DFT results

Formula; Space group; Theory; Result; experimental value
Bi1 Rh1 Te1; P2_13; rev-vdW-DF2; calculated lowest direct bandgap 0.37 eV; -
Rb2Br3ClF2; P4mm; HSE06; calculated lowest direct bandgap 3.05 eV; -
Au1 H2 K1 Se2; C2; r2SCAN+rVV10; calculated lowest direct bandgap 2.94 eV; -
Cs1 Mo1 O7 Re1; R3; HSE06; calculated lowest direct bandgap 4.76 eV; -
thallous molybdate (Tl2MoO4); C2; HSE06; "calculated lowest direct bandgap 4.07 eV; calculated Eg (with SOC) 3.74 eV"; -
Al2 B2 Ba1 O7; R32; HSE06; "calculated lowest direct bandgap 6.42 eV; theoretical density 3.02 g cm⁻³; ΔE vs. competing phases -2 meV atom⁻¹"; optical gap 6.19 eV
As1 K1 Zn1; P6_3/mmc; HSE06; calculated lowest direct bandgap 1.16 eV; -
matlockite (lead chloride fluoride); -; HSE06; calculated lowest direct bandgap 4.59 eV; optical gap 4.59 eV (single crystal, transmission edge)
Mg2 O6 Pb1 Sn1; R3; HSE06; "calculated lowest direct bandgap 3.38 eV; theoretical density 6.71 g cm⁻³; ΔE vs. competing phases 21 meV atom⁻¹"; -
K1 Li1 O1; Cmce; HSE06; calculated lowest direct bandgap 4.27 eV; -
Au1 Li10 N3; Pmmm; HSE06; calculated lowest direct bandgap 1.00 eV; -
F6 Pt1 Zn1; R-3; HSE06; calculated lowest direct bandgap 4.37 eV; -
HfS2; Pa-3; r2SCAN+rVV10; calculated lowest direct bandgap 0.96 eV; -
Na1 O1 Tl1; R-3m; HSE06; "calculated lowest direct bandgap 2.35 eV; theoretical density 6.97 g cm⁻³; ΔE vs. competing phases 56 meV atom⁻¹"; -
Br1 Pb2 Te2 Tl1; I4/mmm; r2SCAN+rVV10; calculated lowest direct bandgap 1.46 eV; -
tungsten dioxydifluoride (WO2F2); Fmm2; r2SCAN; calculated lowest direct bandgap 4.56 eV; -
Ag1 As1 Mo1 O6; P2_12_12_1; r2SCANh; "calculated lowest direct bandgap 2.77 eV; theoretical density 5.00 g cm⁻³"; -
Be1 Mg1 S4; P2_1/c; r2SCAN; calculated lowest direct bandgap 2.45 eV; -
Cd1 Pb2 Sn2 Te5; R-3m; HSE06; calculated lowest direct bandgap 0.78 eV; -
Cd1 Cu2 Ga2 Te5; C2; HSE06; calculated lowest direct bandgap 1.21 eV; -
Cr1 Hg1 O4 Rb1; C2/m; HSE06; calculated lowest direct bandgap 3.36 eV; -
rubidium indium selenide (RbInSe2); I-42d; HSE06; calculated lowest direct bandgap 2.17 eV; -
F1 Hf1 N1; R-3m; r2SCAN+rVV10; calculated lowest direct bandgap 3.09 eV; -
Bi1 Li1 Se3 Sr1; Imm2; HSE06; calculated lowest direct bandgap 1.36 eV; -